{"formula": "InBr", "sg": "Cmcm", "xc": "perturbation theory for the dielectric response (r2SCAN)", "high-frequency relative permittivity used in polaron modelling": 7.46}
{"formula": "CaSeO4", "sg": "I41/a", "xc": "r2SCAN+rVV10", "volume [Å³ per atom]": 12.2}
{"formula": "SrCaZnBiAs", "sg": "P3m1", "xc": "HSE06 hybrid DFT", "calculated energy gap [eV]": 0.00}
{"formula": "Cs3SbSe4", "sg": "P21/m", "xc": "r2SCAN+rVV10", "magnetic moment per atom [μB/atom]": 0.00}
{"formula": "NaCl-type MnTe", "xc": "HSE06 hybrid DFT", "calculated energy gap [eV]": 0.94, "experiment": "MnTe (NiAs type, P63/mmc): band gap 1.3 eV (bulk crystal)"}
{"formula": "CsCdF3", "sg": "P63/mmc", "xc": "r2SCAN meta-GGA", "electronic dielectric constant": 2.25, "lowest optical phonon frequency ω_opt(Γ) [cm^-1]": -27, "maximum zone-center phonon frequency with LO-TO splitting [cm^-1]": 390}
{"formula": "Ti3B2C2", "sg": "R-3m", "xc": "r2SCAN meta-GGA", "smallest principal value of the plasma frequency tensor [eV]": 3.77, "plasma frequency maximized over polarization directions [eV]": 3.98, "square root of the Fermi-surface average of v_F² [10⁵ m/s]": 6.55, "ρλ [10⁻¹⁶ Ω m²]": 22.7, "ρ0λ along the optimal transport axis [10⁻¹⁶ Ω m²]": 21.6, "product of bulk resistivity and mean free path along the least favourable axis [10⁻¹⁶ Ω m²]": 23.3}
{"formula": "LiCuAl", "sg": "P-62m", "xc": "PBEsol, fully quasi-harmonic", "mean linear thermal expansion coefficient at 300 K (full QHA, PBEsol) [ppm/K]": 20.9}
{"formula": "Th2SnPo", "sg": "R-3m", "xc": "r2SCAN meta-GGA", "volume [Å³ per atom]": 34.0}
{"formula": "KNbO2F2", "sg": "Cmc21", "xc": "r2SCAN+rVV10", "volume [Å³ per atom]": 14.9}
{"formula": "Ba2Au", "sg": "R-3m", "xc": "r2SCAN+rVV10", "volume [Å³ per atom]": 48.5}
{"formula": "Ta4Ir5Sb5", "sg": "I-4", "case": "no spin", "xc": "HSE06 hybrid DFT", "calculated energy gap [eV]": 1.57}
{"formula": "cubic perovskite RbNbO3", "xc": "HSE06 hybrid DFT", "calculated minimum vertical gap between the valence and conduction bands [eV]": 3.28, "mass per unit volume [g/cc]": 5.77, "energy above the convex hull of competing phases [meV atom⁻¹]": 107}
{"formula": "NaH2F2(BF4)", "sg": "C2", "xc": "r2SCAN+rVV10", "magnetic moment per atom [μB/atom]": 0.00}
{"formula": "SrPo6Te2", "sg": "P4/nmm", "xc": "r2SCAN, from the optical spectrum", "plasma frequency of the conduction electrons [eV]": 7.41}
{"formula": "half-Heusler LiMgSb", "sg": "F-43m", "xc": "rev-vdW-DF2", "volume [Å³ per atom]": 24.4}
{"formula": "PbBi2O4", "sg": "Cmc21", "xc": "HSE06 hybrid DFT", "calculated minimum vertical gap between the valence and conduction bands [eV]": 2.68}
{"formula": "Li4RhH4", "sg": "I4/m", "xc": "r2SCAN meta-GGA", "mass per unit volume [g/cc]": 2.81, "energy above the convex hull of competing phases [meV atom⁻¹]": -16, "cohesive energy [eV/atom]": 2.80, "DOS(EF) [per eV per atom]": 0.12, "experiment": "density 2.707 g/cm³ (tetragonal, single crystal, single-crystal X-ray diffraction)"}
{"formula": "Rb2SbF5", "sg": "Cmcm", "xc": "r2SCAN meta-GGA", "electronic dielectric constant": 2.32, "lowest optical phonon frequency ω_opt(Γ) [cm^-1]": 34, "maximum zone-center phonon frequency with LO-TO splitting [cm^-1]": 559}
{"formula": "Sr2H3Br", "sg": "P-3m1", "xc": "r2SCAN meta-GGA", "calculated energy gap [eV]": 2.62}
{"formula": "ThNF", "sg": "P-3m1", "xc": "r2SCAN+D4", "remark": "without LO-TO splitting", "top zone-centre optical mode [cm^-1]": 641}
{"formula": "Cu3GaTe2I2", "sg": "P-4m2", "xc": "HSE06 hybrid DFT", "calculated minimum vertical gap between the valence and conduction bands [eV]": 1.22, "mass per unit volume [g/cc]": 5.70, "energy above the convex hull of competing phases [meV atom⁻¹]": 7}
{"formula": "Zr2SnB2", "sg": "P-6m2", "xc": "PBEsol, harmonic", "minimum PBEsol ω_opt at Γ (< 0 if imaginary) [cm^-1]": 87, "highest Γ-point phonon frequency without LO-TO splitting (PBEsol) [cm^-1]": 717, "lowest cell-doubling zone-boundary phonon frequency from PBEsol (imaginary frequencies given as negative) [cm^-1]": 66, "GGA-PBEsol frequency of the leading phonon instability (negative, 0 if absent) [cm^-1]": 0, "upper edge of the PBEsol phonon spectrum [cm^-1]": 719, "centroid of the PBEsol phonon density of states [cm^-1]": 339}
{"formula": "CuS", "sg": "P-3m1", "xc": "DFT (PBEsol)", "electrical resistivity of a square nanowire 8 nm wide at 300 K [μΩ-cm]": 39.5}
{"formula": "Tl-2201 (Tl2Ba2CuO6)", "sg": "I4/mmm", "xc": "DFT (PBEsol)", "enthalpy of formation [eV/atom]": -1.48}
{"formula": "RbInMo2O8", "sg": "P-3", "xc": "r2SCAN+rVV10", "magnetic moment per atom [μB/atom]": 0.00}
{"formula": "HfP", "sg": "P63/mmc", "xc": "r2SCAN meta-GGA", "volume [Å³ per atom]": 18.4}
{"formula": "Mg3TeO6", "sg": "R3", "xc": "r2SCAN meta-GGA", "mass per unit volume [g/cc]": 4.65, "energy above the convex hull of competing phases [meV atom⁻¹]": 10, "cohesive energy [eV/atom]": 4.77, "experiment": "Mg3TeO6 (rhombohedral Mg3TeO6 type, R-3): density 4.47 g/cm³ (X-ray density)"}
{"formula": "L12 HfAl3", "xc": "r2SCAN meta-GGA", "r2SCAN electron-phonon resistivity at 300 K in the lowest-resistivity direction [μΩ-cm]": 8.19, "resistivity ratio of the least conductive to the most conductive direction at the r2SCAN level": 1, "phonon-limited resistivity at 77 K from the Ziman formula (r2SCAN) [μΩ-cm]": 0.99, "phonon-limited temperature coefficient of resistivity α (r2SCAN, 300 K) [% per K]": 0.385, "r2SCAN Drude scattering time τ at 300 K [fs]": 11.2, "r2SCAN plasma frequency [eV]": 7.31}
{"formula": "InTe", "sg": "P63/mmc", "xc": "r2SCAN+rVV10", "volume [Å³ per atom]": 35.6, "experiment": "InTe (Fm-3m): volume 29.22 Å³/atom (diffraction)"}
{"formula": "Pd2SbI2", "sg": "R3m", "xc": "DFT (PBE)", "magnetic moment per atom [μB/atom]": 0.00}
{"formula": "W2MoS6", "sg": "Cm", "xc": "r2SCAN+D4", "average electron effective mass [m_0]": 0.59}